{"compound": "Ga3NSb2", "space_group": "F222", "method": "DFT (LDA)", "density of states within about 0.4 eV of the Fermi level [states/eV per atom]": 0.262}
{"compound": "Mg8Cu2AlZn", "space_group": "P422", "method": "DFT (r2SCAN)", "density of states within about 0.4 eV of the Fermi level [states/eV per atom]": 0.341}
{"compound": "CuCdZn5Se7", "space_group": "R3m", "method": "DFT-PBEsol", "density of states within about 0.4 eV of the Fermi level [states/eV per atom]": 0.229}
{"compound": "LaPdGa", "space_group": "Imm2", "method": "r²SCAN+SOC", "density of states within about 0.4 eV of the Fermi level [states/eV per atom]": 0.617}
{"compound": "Sn2Ge3Se6", "space_group": "C2", "method": "r²SCAN+SOC", "density of states within about 0.4 eV of the Fermi level [states/eV per atom]": 0.306}
{"compound": "NiPt3Al", "space_group": "Cm", "method": "DFT-PBEsol", "density of states within about 0.4 eV of the Fermi level [states/eV per atom]": 0.995, "highest zone-centre vibration of the computed cell [cm⁻¹]": 307.5, "energy of mixing from Ni4Al and Pt4Al in the I4/m structure [meV/atom]": -48.36}
{"compound": "Pd3Mg2In", "space_group": "P-3m1", "method": "HSEsol", "density of states within about 0.4 eV of the Fermi level [states/eV per atom]": 0.295}
{"compound": "CrSe", "space_group": "P63/mmc", "experimental value": "ordered moment = 2.9 μB (powder, for Cr, in the basal plane, neutron diffraction)", "method": "TM", "density of states within about 0.4 eV of the Fermi level [states/eV per atom]": 0.590, "spin polarisation near the Fermi level [%]": 36.44, "largest spin moment on one atom [μB]": 3.518}
{"compound": "ZrTe2S", "space_group": "P21/m", "method": "SCAN+rVV10", "remark": "doubtful: this method may have relaxed the cell to another structure than the given one", "density of states within about 0.4 eV of the Fermi level [states/eV per atom]": 0.205}
{"compound": "CuAgS", "space_group": "C2/m", "method": "vdW-DF-C09", "density of states within about 0.4 eV of the Fermi level [states/eV per atom]": 0.245}
{"compound": "In6Sb3Te2Se", "space_group": "C2/m", "system": "constrained to the Y6Sb3Te2Se lattice", "method": "LDA (VWN)", "density of states within about 0.4 eV of the Fermi level [states/eV per atom]": 0.412}
{"compound": "Sc2Nb2O7", "space_group": "C2/m", "method": "DFT (r2SCAN)", "density of states within about 0.4 eV of the Fermi level [states/eV per atom]": 0.246, "highest zone-centre vibration of the computed cell [cm⁻¹]": 773.3}